First-principles data

With PET-OMat-S (machine-learned potential), we obtain for bridgmanite (MgSiO3) in Pnma (at 2.5 GPa) a volume of 8.3 Å³/atom. Experimentally, MgSiO3 (Pnma) at ambient pressure has a volume of 8.14 Å³/atom (298 K, diffraction).
With GGA-PBEsol, we obtain for tetragonal HfVO4 in I-4m2 (started as Imm2) a volume of 12.2 Å³/atom.